Computed values

With PET-OMat-S (machine-learned potential), we obtain for PdCo2 (space group Immm) a heat of formation of 0.06 eV/atom.
With GGA-PBEsol, we obtain for ordered Ge₀.₂₅Si₀.₇₅ (space group R3m, no. 160) (uniaxial strain ε = +2.4% along [0001]) a strain energy per atom of 6.050 meV/atom and a σ_uniaxial (tensile > 0) of 3.946 GPa.
With GGA-PBEsol, we obtain for ordered Sn₁.₅Ge₁.₅N₄ (space group R3, no. 146) a calculated energy band gap of 0.63 eV.
Calculations on ordered Ta₀.₅Nb₀.₅N (space group Pmm2, no. 25) with GGA-PBE yield a DOS within ~0.2 eV of EF of 0.062 states/eV per atom.
With LDA (VWN), we obtain for AlCrO₂Cl₂ (space group Pmm2, no. 25) (uniaxial strain ε = +3% along [010]) a total magnetic moment per atom of 0.50 μB per atom.
Calculations on MoSTe (space group R3m, no. 160) (+2.4% equibiaxial strain in (0001), other strain components zero) with PBE+D3(BJ) yield a wavenumber of the lowest-lying optical phonon at the Brillouin zone centre (negative if imaginary) of 159.8 cm^-1.
Calculations on TaRuCo2 (space group P4/mmm) (+3.6% shear strain between [110] and [001]) with GGA-PBE yield a calculated energy band gap of 0.00 eV.
Experimentally, ZrCl3 (C2/m) has a volume of 40.84 Å³/atom (diffraction). Calculations on ZrCl₃ (space group P3̄1m, no. 162) with vdW-DF-C09 yield a cell volume per atom of 23.4 A^3/atom.
Calculations on ZrN (space group P6₃/mmc, no. 194) (lattice parameters set to NbN values) with GGA-PBE yield a DOS within ~0.2 eV of EF of 0.316 states/eV per atom and a mean Fermi velocity ⟨vF⟩ of 5.094 10⁵ m/s.
With GGA-PBE, we obtain for Ti₂GeO₆ (space group C2, no. 5) a cell volume per atom of 18.2 A^3/atom.
Calculations on MgGeN₂ (space group R3m, no. 160) with GGA-PBE yield a wavenumber of the lowest-lying optical phonon at the Brillouin zone centre (negative if imaginary) of 155.2 cm^-1.
Calculations on GeSiC2 (space group P-6m2) (+0.5% uniaxial strain along [0001]) with PBE+D3(BJ) yield an a-axis lattice constant of 3.161 Å, a unit-cell edge length c of 6.722 Å, a ρ of 3.561 g/cm³, an avg. NN distance rNN of 1.825 Å, a shortest bond length from Si to its first coordination sphere of 1.825 Å and a maximum distance from Si to its first-shell neighbors of 1.825 Å.
Measurements on ZnS (sphalerite, F-43m) find a band gap of 3.67 eV. With PBE+D3, we obtain for ZnS (space group P6₂22, no. 180) a calculated min. direct gap of 1.997 eV.
With GGA-PBEsol, we obtain for KHgSb (space group P63/mmc) a cell volume per atom of 33.5 A^3/atom.
Calculations on PdPtSi2 (space group Pmc21) with GGA-PBE yield a cell volume per atom of 15.2 A^3/atom.
With GGA-PBEsol, we obtain for CrHfSb₂ (space group P3̄m1, no. 164) ((0001)-plane biaxial strain: -1%) an a-axis lattice constant of 3.953 Å, a unit-cell edge length c of 6.347 Å, a ρ of 9.162 g/cm³, an avg. NN distance rNN of 2.731 Å, a shortest bond length from Hf to its first coordination sphere of 2.890 Å and a maximum distance from Hf to its first-shell neighbors of 3.173 Å.
Calculations on NbKO₃ (space group P4mm, no. 99) with r²SCAN (remark: doubtful) yield a harmonic average of the effective mass of holes over crystal directions of 1.496 m0.
Calculations on Cu₄Ru (space group R3̄m, no. 166) with r²SCAN yield a cell volume per atom of 12.1 A^3/atom.
With GW (G₀W₀@PBE), we obtain for LuYO₃ (space group P3m1, no. 156) (lattice parameters set to LaLuO₃ values) (remark: doubtful) a calculated energy band gap of 4.97 eV.
Calculations on InAlSeTe2 (space group R3m) with rVV10 yield a DOS within ~0.2 eV of EF of 0.339 states/eV per atom.
With LDA, we obtain for In₃AlCd₂O₈ (space group R3̄m, no. 166) (remark: doubtful) a harmonic average of the effective mass of holes over crystal directions of 1.855 m0.
With GGA-PBEsol, we obtain for PdPtCoFe₉ (space group Pm, no. 6) (uniaxial strain ε = -1.6% along [001]) an a-axis lattice constant of 5.011 Å, a length of lattice vector b of 4.068 Å, a unit-cell edge length c of 7.029 Å, a ρ of 10.00 g/cm³, an avg. NN distance rNN of 2.449 Å and a shortest bond length from Pd to its first coordination sphere of 2.472 Å.
When InAs (Fm-3m) is measured, the bulk modulus is 40.6 GPa (rock-salt, high-pressure phase, extrapolated to zero pressure, EDXD). Calculations on rocksalt InAs (space group Fm3̄m, no. 225) with GGA-PBEsol yield a bulk modulus K of 72 GPa.
Calculations on CrHfNO (space group R3m, no. 160) with GGA-PBEsol yield a heat of formation of -1.64 eV/atom.